Formula	Space group	measured	Method	Remark	Formation energy from the elements [eV per atom]
rock-salt MgO	-	formation enthalpy = -601.6 kJ/mol	DFT (PBEsol)	-	-2.79
AuInSe2	P3m1, no. 156	-	DFT (PBEsol)	-	-0.21
Ni6SbSe2	I4mm, no. 107	-	DFT (r2SCAN)	doubtful: it includes the strain energy of another functional's geometry	-0.18
Ba2SrTeO6	R-3	-	DFT (r2SCAN)	-	-2.62
Mg2ZrTiO6	P4/mmm, no. 123	-	SevenNet-0 (machine-learned potential)	-	-2.47
TaNb2VO10	Pm, no. 6	-	DFT (PBEsol)	-	-2.68
BiScO3	P3m1, no. 156	-	DFT (PBE)	doubtful: it includes the strain energy of another functional's geometry	-2.22
RuS2	Pnnm, no. 58	RuS2 (Pa-3): formation enthalpy = -49.2 kcal/mol (298 K)	DFT (PBEsol)	-	-0.68
CsTlCl2	P-3m1, no. 164	-	DFT (PBEsol)	-	-1.46
PtTeSe	P3m1, no. 156	-	optB88-vdW	-	-0.32
HfZrVN3	P3m1, no. 156	-	DFT (r2SCAN)	doubtful	-1.62
PtAl2	I4/mmm, no. 139	PtAl2 (Fm-3m): formation enthalpy = -252 kJ/mol (quoted from the de Boer and Pretorius compilations)	DFT (LDA)	-	-0.72
Co3AlB6O15	R3, no. 146	-	PBE+U	-	-2.41
As4N3F3	C2/m, no. 12	-	PBE+rVV10L	doubtful: it includes the strain energy of another functional's geometry	-0.38
TiMoS3	P2_1/m, no. 11	-	MACE-MPA-0 (machine-learned potential)	-	-1.08
Ba3Sn2O7	I4/mmm, no. 139	-	DFT (PBEsol)	-	-2.43
LaBiAl2O6	I-42m, no. 121	-	DFT (PBE)	-	-2.64
TiMoN2	P-3m1, no. 164	-	DFT (PBE)	-	-0.96
NbHg	Pmma, no. 51	-	DFT (r2SCAN)	-	0.23
AlGaN2	P4/mmm	-	DFT (r2SCAN)	-	-0.79
PbSnO3	Amm2	-	DFT (PBEsol)	-	-1.48
ScAlO3	I4/mcm	-	SevenNet-0+D3(BJ) (machine-learned potential)	-	-3.22
NiCu2Al3	Fmm2, no. 42	-	DFT (PBE)	doubtful: it includes the strain energy of another functional's geometry	-0.15
ZrWC2	R-3m	-	PET-OMAD-S (machine-learned potential)	-	-0.50
In4AsN3	Cm, no. 8	-	DFT (r2SCAN)	-	0.01
TaNbP2	P3m1, no. 156	-	DFT (PBEsol)	-	-0.15
CaSc2NbO6	R32, no. 155	-	DFT (PBE)	-	-2.92
BaSrHf2O6	P4/mmm, no. 123	-	DFT (r2SCAN)	doubtful: it includes the strain energy of another functional's geometry	-3.72
TiHf2NbSi4	Pmmm, no. 47	-	DFT (PBEsol)	-	-0.51
ScRh6C2S2	Pm, no. 6	-	DFT (PBE)	doubtful: it includes the strain energy of another functional's geometry	-0.18
Cu2ZnSnS4	I-4	formation enthalpy = -467.6 kJ/mol	DFT (PBE)	-	-0.46
PdFeZn2	P4/mmm, no. 123	-	SevenNet-0 (machine-learned potential)	doubtful: it relaxed to a cell whose proportions differ from the given one's by over 8%	-0.19